DFT-PBEsol predicts that ZnPb<sub>3</sub>S<sub>3</sub>Se (R3m, No. 160) has an average volume per atom of 23.6 Å³/atom.
DFT-r2SCAN gives RbAgZrF6 (P312) an average volume per atom of 20.1 Å³/atom.
DFT-PBEsol predicts that ordered Hg<sub>0.25</sub>Zn<sub>0.75</sub>S<sub>0.625</sub>Se<sub>0.375</sub> (P3m1, No. 156) has an average volume per atom of 21.8 Å³/atom.
PET-MAD-S 1.6 (machine-learned potential) predicts that Ga5P4Sb (R3m) (at 6 GPa) has an average volume per atom of 20.3 Å³/atom.
PET-OMat-S (machine-learned potential) predicts that Li3NbS3Te (R3m) has an average volume per atom of 29.8 Å³/atom.
DFT-PBEsol gives ordered Al<sub>0.25</sub>Ga<sub>0.75</sub>P<sub>0.5</sub>As<sub>0.5</sub> (P3m1, No. 156) (at a pressure of 4 GPa) an average volume per atom of 20.4 Å³/atom.
HSE06+D3(BJ) gives SeO<sub>2</sub> (selenium dioxide) (P4<sub>2</sub>/mbc, No. 135) an average volume per atom of 14.4 Å³/atom. Measurements on SeO2 (P42/mbc) find a volume of 14.75 Å³/atom (286 K, diffraction).
HISS predicts that Y<sub>3</sub>ZrTi<sub>2</sub>N<sub>6</sub> (C2/m, No. 12) has an average volume per atom of 12.0 Å³/atom.
PET-OMat-S (machine-learned potential) gives double perovskite strontium aluminum niobate an average volume per atom of 12.2 Å³/atom.
DFT-PBEsol predicts that AgIn<sub>2</sub>AsS<sub>2</sub> (I-4m2, No. 119) (at a pressure of 1 GPa) has an average volume per atom of 24.9 Å³/atom.
DFT-PBEsol predicts that AuSbSe<sub>2</sub> (R-3m, No. 166) has an average volume per atom of 30.0 Å³/atom.
DFT-PBEsol predicts that Al<sub>4</sub>NP<sub>3</sub> (Amm2, No. 38) has an average volume per atom of 17.5 Å³/atom.